{"compound": "Zr3N2", "space_group": "R-3m", "method": "PET-OMat-S (machine-learned potential)", "remark": "without LO-TO splitting", "highest optical phonon frequency at Γ [cm-1]": 455}
{"compound": "zinc selenide (ZnSe)", "space_group": "P42/mnm", "method": "PBEsol", "average volume per atom [A^3/atom]": 23.6, "lab value": "ZnSe (F-43m): volume 22.76 Å³/atom (diffraction)"}
{"compound": "Mg2Cd2S3Te", "space_group": "R3m", "method": "PBEsol", "remark": "doubtful: the gap is so narrow that the bands may be inverted", "hole eff. mass (directional harmonic avg.) [m0]": 0.248}
{"compound": "Al2LaYO6", "space_group": "R-3", "method": "r²SCAN", "hole eff. mass (directional harmonic avg.) [m0]": 1.560}
{"compound": "CdMgAs4", "space_group": "F222", "system": "(1,1) superlattice", "method": "PET-OMat-S (machine-learned potential)", "K_0 [GPa]": 33}
{"compound": "ZnScMg2", "space_group": "P4mm", "method": "r²SCAN", "density [g/cm^3]": 3.238, "average distance from each atom to its closest neighbor [angstrom]": 2.922, "length of lattice vector a [angstrom]": 3.166, "c-axis length [angstrom]": 8.132, "average distance from the Zn site to its 8 nearest neighbors [angstrom]": 2.844}
{"compound": "SnMgTe2", "space_group": "R-3m", "system": "at a pressure of 1.5 GPa", "method": "r²SCAN", "lowest Γ-point phonon frequency excluding acoustic modes (imaginary reported as negative) [cm-1]": 48.76}
{"compound": "Ti3Si4C7", "space_group": "R3m", "method": "r2SCAN+D3(BJ)", "average volume per atom [A^3/atom]": 11.4}
{"compound": "NbBiSr2O6", "space_group": "C2/m", "method": "r²SCAN", "theoretical E_gap [eV]": 2.24}
{"compound": "NiPtCo", "space_group": "Imm2", "method": "PET-OMat-S (machine-learned potential)", "K_0 [GPa]": 171}
{"compound": "Co5W", "space_group": "P-62m", "method": "HSE06", "remark": "doubtful: the cell isn't fully relaxed", "D(E) averaged from about 0.2 eV below to about 0.2 eV above E_F [states/eV per atom]": 0.402, "spin polarisation in the vicinity of the Fermi level [%]": -12.59, "largest atomic spin magnetic moment [μ_B]": 2.052}
{"compound": "Pt2IrNb3", "space_group": "P4/mmm", "method": "PBEsol", "resistivity ρ at 300 K [μΩ-cm]": 13.9}
{"compound": "Ga5As4Sb", "space_group": "Cm", "method": "GFN1-xTB (tight binding)", "remark": "without LO-TO splitting", "highest optical phonon frequency at Γ [cm-1]": 226}
{"compound": "PdFe4Hf", "space_group": "F-43m", "method": "r2SCAN+SOC", "total magnetic moment per atom [Bohr magnetons per atom]": 1.59}
{"compound": "SnHfO4", "space_group": "P21/c", "method": "r²SCAN", "Debye temperature from elastic constants [K]": 513.4}
{"compound": "MnV2", "space_group": "I4/mmm", "system": "-1.5% biaxial strain in (110), no Poisson relaxation", "method": "HSE06", "D(E) averaged from about 0.2 eV below to about 0.2 eV above E_F [states/eV per atom]": 0.361, "average band velocity magnitude at E_F [10⁵ m/s]": 6.001, "energy relative to the unstrained structure [meV atom⁻¹]": 9.902, "mean in-plane normal stress in the tension-positive convention [GPa]": -9.110}
{"compound": "Cd2LaS3", "space_group": "P-3m1", "method": "PBEsol", "theoretical E_gap [eV]": 0.00}
{"compound": "AlZn2Ba", "space_group": "R-3m", "method": "PBEsol", "formation energy [eV/atom]": -0.18}
{"compound": "SnAlO3", "space_group": "P-31m", "system": "using the AlGeO3 cell parameters", "method": "r²SCAN", "average distance from each atom to its closest neighbor [angstrom]": 1.849, "average distance from the Sn site to its 3 nearest neighbors [angstrom]": 1.919}
{"compound": "magnesium cyanamide (MgCN2)", "space_group": "C2/m", "method": "r²SCAN", "Voigt–Reuss–Hill shear modulus [GPa]": 30.39, "VRH Young's modulus [GPa]": 83.39, "ν_VRH": 0.372, "aggregate compressional wave velocity V_P [km s⁻¹]": 7.764, "transverse sound velocity v_t of the polycrystalline aggregate [km s⁻¹]": 3.506, "Debye temperature from elastic constants [K]": 532.5}
{"compound": "GaPt4Ba", "space_group": "F-43m", "method": "optB86b-vdW", "average volume per atom [A^3/atom]": 19.3}
{"compound": "RhYH6", "space_group": "R-3m", "method": "PBEsol", "conduction-band effective mass [m0]": 0.51}
{"compound": "RbMgBi", "space_group": "P4/nmm", "method": "SCAN", "average volume per atom [A^3/atom]": 35.9}
{"compound": "NbPt3", "space_group": "Pm-3m", "system": "on the lattice of NbCo3", "method": "PBEsol", "theoretical E_gap [eV]": 0.00}
{"compound": "HfSeH2", "space_group": "R3m", "method": "HSE06", "average volume per atom [A^3/atom]": 11.8}
{"compound": "InCd2NaS4", "space_group": "I-42m", "method": "r2SCAN+D4", "theoretical E_gap [eV]": 1.99}
{"compound": "CoAlB", "space_group": "P4/nmm", "method": "PBEsol", "formation energy [eV/atom]": -0.32}
{"compound": "Fr2PI4Br", "space_group": "I4mm", "method": "PBEsol", "one-third of the trace of the high-frequency dielectric tensor": 4.238, "long-wavelength index of refraction (isotropic average)": 2.059}
{"compound": "GaAuMgSr", "space_group": "R3m", "method": "r2SCAN+SOC", "remark": "doubtful", "average band velocity magnitude at E_F [10⁵ m/s]": 5.101}
{"compound": "Zn2LiCsP2", "space_group": "P-3m1", "method": "PBEsol", "Debye temperature from elastic constants [K]": 303.8}
{"compound": "Zn3Mg2S4Se", "space_group": "Imm2", "method": "HSE06", "theoretical E_gap [eV]": 3.37}
{"compound": "Al3GaN4", "space_group": "Cm", "method": "PBEsol", "Voigt–Reuss–Hill shear modulus [GPa]": 116.1, "VRH Young's modulus [GPa]": 291.6, "ν_VRH": 0.256, "empirical Vickers hardness estimate [GPa]": 17.53, "aggregate compressional wave velocity V_P [km s⁻¹]": 9.391}